formula	symmetry	system	method	result	observed
BaSr	Pm-3m	-	PBEsol, at 300 K with vibrations	PBEsol volume at room temperature including vibrational effects 56.11 Å3/atom	-
CsNa$_{2}$Au$_{3}$P$_{2}$	R-3m	-	optB86b-vdW	enthalpy of formation -0.43 eV atom⁻¹	-
AcBO$_{3}$	R3m	-	r2SCAN+rVV10	net magnetization 0.00 μB per atom	-
LiScIn$_{2}$Br$_{6}$	Fm-3m	-	r2SCAN+rVV10	theoretical E$_{P}$ at the smallest direct gap 0.00 eV	-
Ba$_{2}$TiSnO$_{6}$	Fm-3m	temperature: 600, bands: hse06, doping: 21	Boltzmann transport at a constant relaxation time (r2SCAN's bands fitted to HSE06's, with spin-orbit coupling)	n-type Seebeck coefficient S (CRTA, n = 10²¹ cm⁻³, T = 600 K) -230 uV/K; electron conductivity effective mass at n = 10²¹ cm⁻³ and 600 K 2.22 m_e; Fermi surface complexity factor at an electron concentration of 10²¹ cm⁻³ and 600 K 4.6; (S²σ)_max for electron doping (CRTA, τ = 10 fs, T = 600 K) 66.8 μW/(cm K²); best-axis power factor S²σ at optimal electron doping at 600 K for a relaxation time of 10 fs 66.8 μW/(cm K²); best-to-worst-axis S²σ ratio at 600 K, at the electron concentration that maximises the best-axis S²σ 1.0	-
La$_{2}$Sb	I4/mmm	-	r2SCAN+rVV10	enthalpy of formation -1.09 eV atom⁻¹	formation enthalpy -293.8 kJ/mol (300 K, direct-reaction isoperibol calorimetry)
Rb$_{2}$LiRhH$_{6}$	P-3m1	-	r2SCAN+rVV10	cell volume per atom 14.6 Å3/atom	-
Li$_{4}$CaN$_{3}$H$_{3}$	Imm2	-	DFT-r2SCAN	net magnetization 0.00 μB per atom	-
molybdenum dihydride	Fm-3m	-	isotropic Eliashberg theory in r2SCAN	r2SCAN-based critical temperature within the isotropic Migdal–Eliashberg formalism 11.7 K	-
GeSiAs2	P63/mmc	-	r2SCAN+rVV10	hole effective mass in the heaviest direction 0.715 m_e; VB1–VB2 splitting at the VBM 0.96 eV; averaged effective mass of the heavier carrier type (electron or hole) 0.27 m_e; electron vs. hole anisotropy contrast 6.2	-
PdK2I2Br4	C2/m	-	DFT-HSE06	theoretical electronic band gap 0.83 eV	-
MgNi$_{6}$ZnN$_{2}$	Fm-3m	-	DFT-PBEsol	ratio of the resistivity along the least conductive direction to that along the most conductive 1.00; phonon-limited resistivity along the most conductive direction at room temperature 80.95 uOhm cm; ρ(300 K) for 8 nm × 8 nm wire 102.8 uOhm cm; Drude relaxation time at room temperature 5.2 fs; ħω_p (PBEsol) 3.40 eV; resistivity due to phonon scattering at 77 K, calculated with Ziman's formula 16.91 uOhm cm	-